Simulation summary

Formula & Symmetry & Method & Remark & ΔHf [eV per atom] & experimental value \\
\hline
W3MoS6Te2 & #6 & optB88-vdW & doubtful: it includes the strain energy of another functional's geometry & -0.76 & - \\
GeSi5 & #44 & DFT-LDA & - & 0.00 & - \\
Hf3Nb3C4 & #156 & r2SCAN meta-GGA & - & -0.69 & - \\
HfMo2 & #227 & DFT-LDA & - & -0.15 & formation enthalpy -19.2 kJ/mol, or -0.06633 eV/atom (powder, high-temperature direct synthesis calorimetry) \\
HfTi2VSi8 & #6 & SCAN & doubtful: it includes the strain energy of another functional's geometry & -0.44 & - \\
PbTaCSn & #156 & DFT-LDA & doubtful: it includes the strain energy of another functional's geometry & 0.60 & - \\
In6GaTe6Se & #160 & PET-MAD-S 1.6 (machine-learned potential) & - & -0.39 & - \\
Fe7Co4Pt3 & P4/mmm & r2SCAN meta-GGA & doubtful: it includes the strain energy of another functional's geometry & -0.26 & - \\
LiTaO3 & Pnma & WC & doubtful: it includes the strain energy of another functional's geometry & -2.75 & LiTaO3 (rhombohedral, R3c): formation enthalpy -1416 kJ/mol, or -2.935 eV/atom (powder, 298 K, oxide melt solution calorimetry with thermochemical cycle) \\
Ga2AlInO6 & #146 & DFT (PBEsol) & - & -2.11 & - \\
AlB5N6 & #38 & r²SCAN+D3(BJ) & doubtful: it includes the strain energy of another functional's geometry & -1.16 & - \\
Pb4Te3S & Cmmm & r²SCAN+rVV10 & doubtful: it includes the strain energy of another functional's geometry & -0.33 & - \\
ScZnInO4 & #160 & DFT-LDA & doubtful: it includes the strain energy of another functional's geometry & -2.45 & - \\
InBPSb & #156 & PET-OMat-S (machine-learned potential) & - & 0.10 & - \\
LuInO3 & #148 & DFT (PBEsol) & - & -2.61 & - \\
HgZnSeTe & #25 & r²SCAN+D3(BJ) & doubtful: it includes the strain energy of another functional's geometry & -0.19 & - \\
In3AlO6 & #146 & DFT (PBE) & - & -1.85 & - \\
InAlAsSb & #25 & DFT (PBE) & doubtful: it includes the strain energy of another functional's geometry & -0.21 & - \\
ZnSn3 & #194 & r2SCAN meta-GGA & - & 0.28 & - \\
CdZn3S4 & #160 & TPSS & doubtful: it includes the strain energy of another functional's geometry & -0.71 & - \\
Hg5S2Se2Te & Imm2 & SevenNet-l3i5 (machine-learned potential) & - & -0.16 & - \\
GeTi3O8 & Pmmm & revPBE & doubtful: it includes the strain energy of another functional's geometry & -2.46 & - \\
Re3V3Pt2 & #187 & DFT-LDA & - & -0.24 & - \\
Ni2AsSb & #8 & DFT-LDA & doubtful: it includes the strain energy of another functional's geometry & -0.29 & - \\